Q: What does r²SCAN give for MgSeO4·3H2O (P213) (remark: with most of the surface rearranged)?
A: The average surface energy of the equilibrium crystal shape is 0.14 J/m2, the fraction of the Wulff shape covered by the predominant {hkl} family is 100 %, the Wulff shape flatness is 1, the Wulff shape elongation is 1, the sphericity Ψ of the equilibrium particle shape is 0.81 and the formation energy of a 5-nanometer particle is -1.238 eV per atom.

Task: estimate the PBEsol result for BePd39Sc7SiSn8 (010) (Imm2).
Answer: surface formation energy 1.5 J/m2

Task: estimate the r²SCAN result for Hf7N9Nb2 (I4mm).
Answer: computed band gap 0.0 eV

Task: estimate the r2SCAN+rVV10 result for Mg3Si2Te6 (P-31c).
Answer: magnetic moment per atom 0.0 μB/atom

Task: estimate the r²SCAN result for SrZr4Al2C3 (P-3m1).
Answer: volume per atom 18 Å^3/atom

Q: What does r2SCAN+rVV10 give for AsGeInO6 (2-1-12) (P312) (remark: about 0.7 eV less on a face of like energy)?
A: The semilocal ionisation potential IP = E_vac − E_V is 8.38 eV and the semilocal EA is 5.61 eV.

Q: What does r²SCAN give for Mn3Hf2N5 (R-3m)?
A: The computed band gap is 0.0 eV.

Q: What does the study of adsorption in the RPA (on RPBE's orbitals and structures) give for AlLi2Pd (112) (P42/mmc)?
A: The E_top − E_other for CO (RPA, most favorable other site) is 0.00 eV.

Task: estimate the PBEsol result for Mg32S6Se25Te (20-21) (P-6m2).
Answer: surface formation energy 0.6 J/m2

Task: estimate the the study of adsorption in HSE06 (starting from r2SCAN's structures) result for the (110) facet of NiP (nickel monophosphide) (Cmcm).
Answer: HSE06-calculated hydrogen adsorption energy ΔE_H -0.67 eV, HSE06-calculated sulfur adsorption energy ΔE_S -0.31 eV and ΔΔE_ads(H − S) from HSE06 hybrid DFT -0.36 eV

Q: What does r²SCAN give for GeOs2Si (110) (P21) (remark: may be polar)?
A: The surface formation energy is 2.1 J/m2.

Task: estimate the r2SCANh result for KNaCu2TeS (Pmmn).
Answer: computed direct band gap 2.30 eV, ρ 3.21 g cm⁻³ and energy relative to competing phases 43 meV/atom

Q: What does r²SCAN give for π-gadolinium borate (C2/c) (remark: the magnetic order is undecided)?
A: The magnetic moment per atom is 0.0 μB/atom.
Experimentally, it has a saturation moment per atom of 1.32 μB (powder, 2 K, magnetisation saturated in 9 T).

Task: estimate the r2SCAN+rVV10 result for CdSi6Te18Y5 (P321).
Answer: ρ 5.11 g cm⁻³, energy relative to competing phases 32 meV/atom, E_coh per atom 4.00 eV per atom and DOS(E_F) 0.38 per eV per atom

Q: What does r2SCAN+rVV10 give for AsBeGaTe (201) (P2221)?
A: The surface formation energy is 0.7 J/m2.

Task: estimate the r²SCAN result for Ga2IrRh (P4/mmm).
Answer: formation energy per atom -0.6 eV per atom

Q: What does r²SCAN give for the (301) surface of Zr2Ag2Al (P4/mbm)?
A: The E_vac − E_F is 3.7 eV.

Q: What does r2SCAN+rVV10 give for Li3NbS4 (I-43m)?
A: The computed band gap is 1.7 eV.

Task: estimate the r²SCAN result for Cu4MgO5 (I4/m).
Answer: volume per atom 10 Å^3/atom

Task: estimate the HSE06 result for Ti2Pt2PbSn (P-4m2).
Answer: computed direct band gap 1.20 eV and computed energy gap including spin-orbit interaction 1.13 eV

Task: estimate the r²SCAN result for AsSiZr2 (P63/mmc).
Answer: magnetic moment per atom 0.0 μB/atom

Task: estimate the r2SCAN, with faces that a learned potential relaxed and DFT didn't result for Bi4Mn2Ni3 (P42/m).
Answer: formation energy of a 5 nm nanoparticle from MLIP-relaxed slabs (no DFT relaxation) 0.119 eV per atom

Task: estimate the r²SCAN result for HfMgSc2Te6 (P-31m).
Answer: r2SCAN high-frequency relative permittivity 10.91

Task: estimate the HSE06+D3 result for GeNaP (R3m).
Answer: volume per atom 21 Å^3/atom

Task: estimate the r²SCAN result for ScNi3 (R-3m).
Answer: volume per atom 13 Å^3/atom

Task: estimate the r²SCAN result for Co5Pt4 (Cmcm).
Answer: ρ 15.17 g cm⁻³, energy relative to competing phases 61 meV/atom, E_coh per atom 5.22 eV per atom and DOS(E_F) 0.62 per eV per atom

Task: estimate the r²SCAN result for CMgSc2 (P4/nmm).
Answer: bulk modulus K 71 GPa

Q: What does r²SCAN give for BaKNbO6Zr (F-43m)?
A: The ρ is 5.47 g cm⁻³, the energy relative to competing phases is -10 meV/atom and the E_coh per atom is 6.40 eV per atom.

Task: estimate the r2SCAN+rVV10 result for F12InNa3Zn4 (Im-3).
Answer: formation energy per atom -2.7 eV per atom

Task: estimate the r2SCAN+U result for CaMoO4 (calcium molybdate) (Ia-3d).
Answer: magnetic moment per atom 0.0 μB/atom

Q: What does r2SCAN+rVV10 give for InNaSe2 (I41/amd)?
A: The volume per atom is 24 Å^3/atom.
When InNaSe2 (R-3m) is measured, the volume is 23.79 Å³/atom (diffraction).

Task: estimate the r2SCAN+rVV10 result for ZnIn3P4 (P-43m).
Answer: shear elastic modulus 24 GPa and modulus of elasticity 65 GPa